Computed values

Task: estimate the r2SCAN meta-GGA result for AlCr₃Si₅ (space group C2, #5).
Answer: calculated band gap 0.00 eV

Q: What does an optimally tuned hybrid with spin-orbit coupling give for BiAgS₂ (space group Fd3̄m, #227)?
A: The calculated band gap is 0.81 eV.
In the lab, BiAgS2 (cubic distorted rocksalt, Fm-3m) shows an optical gap of 0.9 eV (bulk).

Task: estimate the r2SCAN meta-GGA result for Nb3VB4O16 (space group P-4m2).
Answer: calculated band gap 1.38 eV

Task: estimate the r2SCAN+rVV10 result for Ga₂MgS₄ (space group I4̄, #82).
Answer: calculated band gap 3.38 eV

Q: What does HSE06 hybrid DFT give for WPbO₄ (space group P2/c, #13)?
A: The calculated band gap is 3.27 eV.
In the lab, WPbO4 (scheelite, I41/a) shows a band gap of 3.9 eV.

Q: What does HSE06 hybrid DFT give for Si3Cl4F6 (space group P-1)?
A: The calculated band gap is 3.15 eV.

Q: What does r2SCAN meta-GGA give for GaLi₂ (space group Cmcm, #63)?
A: The calculated band gap is 0.00 eV.

Q: What does r2SCAN meta-GGA give for Cs2Ag2Cd (space group Immm)?
A: The calculated band gap is 0.00 eV.

Q: What does HSE06 hybrid DFT give for Tl₆TeO₁₂ (space group R3̄, #148)?
A: The calculated band gap is 0.81 eV.

Q: What does HSE06 hybrid DFT give for CdBiO₂I (space group P2₁/m, #11)?
A: The calculated band gap is 3.02 eV.
Experiment gives CdBiO2I (alloy, I4/mmm) a band gap of 2.52 eV (nanostructure, optical absorption edge).

Q: What does HSE06 hybrid DFT give for AlGaLi₂Si₂ (space group P4̄m2, #115)?
A: The calculated band gap is 0.51 eV.

Task: estimate the r2SCAN meta-GGA result for Cs₃OF (space group R3̄, #148).
Answer: calculated band gap 1.56 eV